WMo<sub>3</sub>S<sub>6</sub>Se<sub>2</sub> (space group Pm), +1% uniaxial strain along [010]
functional: GFN1-xTB (tight binding)
remark: doubtful: it relaxed to a cell whose proportions differ from the given one's by over 8%
CBM effective mass: 0.88 mₑ

MnFe2Pd4Pt5 (space group Pmm2)
functional: vdW-DF-C09
DOS near E<sub>F</sub> (about ±0.4 eV): 0.921 states/eV per atom
spin polarization around the Fermi energy: -21.90 %
largest atomic spin magnetic moment: 3.827 Bohr magnetons

MoC<sub>2</sub> (molybdenum carbide) (space group P6<sub>2</sub>22)
functional: PET-OMat-S (machine-learned potential)
atomic volume: 8.8 Å^3/atom

InGaAs<sub>2</sub> (indium gallium arsenide) (space group P-4m2), on the lattice of InGaP2
functional: MACE-MPA-0 (machine-learned potential)
C<sub>44</sub>: 40.22 GPa
ν<sub>H</sub>: 0.372
speed of sound (longitudinal, polycrystalline): 4.636 km/s
isotropic aggregate V<sub>S</sub>: 2.091 km/s
Debye temperature from elastic wave velocities: 244.2 K

Ga2LuAlO6 (space group R3)
functional: SevenNet-0 (machine-learned potential)
lowest zone-centre optic mode frequency (negative when imaginary): 128.8 cm-1

K2NiF4-type Sr<sub>2</sub>HfO<sub>4</sub>
functional: LAK
calculated band gap: 4.51 eV

Co (space group Fm-3m)
functional: revPBE
DOS near E<sub>F</sub> (about ±0.2 eV): 1.163 states/eV per atom
mean Fermi speed: 3.770 10⁵ m/s
spin polarization around the Fermi energy: -73.59 %
largest atomic spin magnetic moment: 1.744 Bohr magnetons
experimental value: Co (cubic close-packed (fcc), nanocrystalline, Fm-3m): ordered moment = 1.8 μB (film, 21.6 nm, for Co, 300 K, SQUID magnetometry)

TlI (space group Fm-3m)
functional: PET-OMat-S (machine-learned potential)
speed of sound (longitudinal, polycrystalline): 1.861 km/s
isotropic aggregate V<sub>S</sub>: 0.966 km/s
Debye temperature from elastic wave velocities: 90.43 K
experimental value: TlI (Cmcm): Debye temperature = 103 K (polycrystal, calorimetric, specific heat at 1.7-20 K)

MgGaP<sub>2</sub>C<sub>2</sub> (space group Pmm2)
functional: DFT-LDA
remark: doubtful
DOS near E<sub>F</sub> (about ±0.2 eV): 0.266 states/eV per atom

hcp Tc (space group P6<sub>3</sub>/mmc), +2.4% uniaxial strain along [1-100], other dimensions held
functional: vdW-DF-cx
DOS near E<sub>F</sub> (about ±0.2 eV): 1.038 states/eV per atom
mean Fermi speed: 4.892 10⁵ m/s
axial stress under uniaxial loading (tensile positive): 11.48 GPa

RuNiSi<sub>4</sub> (ruthenium nickel silicide) (space group R-3m)
functional: GGA-PBE
remark: doubtful: it includes the strain energy of another functional's geometry
ΔH<sub>f</sub>: -0.30 eV/atom

Mn<sub>3</sub>SnN (manganese tin nitride) (space group Pm-3m)
functional: GGA-PBEsol
total magnetic moment per atom: 0.51 μB per atom
experimental value: Mn3SnN (perovskite, Pm-3m): saturation moment per atom = 0.396 μB (ferromagnetic, per Mn atom)

L10 CuNi (space group P4/mmm), +3% uniaxial strain along [100], other dimensions held
functional: MEAM (force field)
E<sub>strain</sub>: 8.119 meV/atom
axial stress under uniaxial loading (tensile positive): 7.229 GPa

wurtzite GaP (space group P6<sub>3</sub>mc)
functional: r2SCAN meta-GGA
crystallographic density D<sub>x</sub>: 4.127 g/cm3
mean distance to the closest neighbouring atom: 2.358 Å
lattice parameter along the a axis: 3.842 Å
c: 6.339 Å
mean bond length between the Ga site and its 4 nearest neighbours: 2.361 Å
experimental value: GaP (F-43m): density = 4.13 g/cm³ (theoretical density); GaP (P63mc): a = 3.839, c = 6.34 Å (nanostructure, powder X-ray diffraction)

AgCu<sub>2</sub>Sn intermetallic (space group P-6m2)
functional: r2SCAN meta-GGA
DOS near E<sub>F</sub> (about ±0.2 eV): 0.396 states/eV per atom
mean Fermi speed: 9.885 10⁵ m/s

VW<sub>2</sub>MoS<sub>8</sub> (vanadium tungsten molybdenum sulfide) (space group P3m1), at 1 GPa
functional: PBE+D3(BJ)
lattice parameter along the a axis: 3.140 Å
c: 23.63 Å
crystallographic density D<sub>x</sub>: 6.344 g/cm3
mean distance to the closest neighbouring atom: 2.385 Å
shortest center-to-vertex distance in the S coordination polyhedron: 2.338 Å
first-shell S bond distance (max.): 2.403 Å